Calculated properties

crystal, space group, case, theory, remark, result, experimental value
GeSiO₄, "Cmmm, No. 65", "+1.5% [100] uniaxial strain, lateral dimensions fixed", WC, -, calculated E_gap 2.50 eV, -
AgMoP₂Se₆, "C2, No. 5", -, PBE0, -, magnetization M 0.30 μ_B/atom, -
K₂Ca₂AsBi, "P4mm, No. 99", -, MACE-MPA-0 (machine-learned potential), -, C44 9.44 GPa; Poisson's ratio νH in the Hill approximation 0.276; longitudinal wave velocity of the polycrystalline aggregate 3.430 km s⁻¹; isotropic aggregate VS 1.908 km s⁻¹; θD from elastic constants 190.8 K, -
hafnium vanadium oxide (HfVO₄), "I4̄m2, No. 119", spin-paired calculation, DFT-PBEsol, -, average volume per atom 12.2 Å³ per atom, -
InBP₂, "P4̄m2, No. 115", -, PET-MAD-S 1.6 (machine-learned potential), -, average volume per atom 17.8 Å³ per atom, -
lead titanium tantalum oxide (Pb₂TiTaO₆), "P4/mmm, No. 123", -1% [100] uniaxial strain, DFT (LDA), doubtful, maximum local spin moment 0.001 μ_B, -
magnesium cadmium zinc oxide (Mg₂CdZnO₄), "Pm, No. 6", +1.6% biaxial strain parallel to (001), DFT-PBEsol, doubtful, ε(0) 8.3, -
magnesium nickel cobalt oxide (MgNiCo₄O₈), "F4̄3m, No. 216", -, DFT-PBEsol, -, volumetric mass density 5.745 g/cc; avg. NN distance rNN 1.903 Å; unit-cell edge length a 8.023 Å; average of the 6 shortest interatomic distances from the Co site 1.900 Å, -
lutetium aluminum oxide (LuAl₃O₆), "R3, No. 146", -, MACE-MPA-0 (machine-learned potential), -, average volume per atom 9.8 Å³ per atom, -
molybdenum sulfide (MoS₂), -, "2D slab, -1.2% in-plane biaxial strain", RPBE, -, lowest zone-centre optic mode frequency (negative when imaginary) 273.3 cm^-1, -
InGaP2, Cm, "+1.5% uniaxial strain along [100], other dimensions held", DFT-PBE, -, CBM effective mass 0.06 m0, "InGaP2 (alloy, F-43m): electron mass = 0.092 m_e (film, optically detected cyclotron resonance)"
scandium indium nitride (Sc₃InN₄), "R3̄m, No. 166", +0.8% biaxial strain parallel to (0001), DFT-PBE, doubtful, directional harmonic mean hole mass ⟨1/mh*⟩⁻¹ 0.405 m0, -
barium manganese rhodium oxide (Ba₃MnRhO₆), "C2/c, No. 15", -, DFT-r2SCAN, -, magnetization M 0.00 μ_B/atom, -
thortveitite-type In₂Si₂O₇, -, -, DFT-r2SCAN, without LO-TO splitting, ω_max(Γ) 1154 cm^-1, highest zone-centre phonon = 1175 cm⁻¹ (infrared spectroscopy)
K2PbO3, Cmcm, -, DFT-PBE, doubtful: it includes the strain energy of another functional's geometry, formation energy per atom -1.23 eV/atom, -
Cu₂Al₂SSe₃, "C2, No. 5", lattice parameters set to Cu₂Ga₂SSe₃ values, RPBE, -, calculated E_gap 1.02 eV, -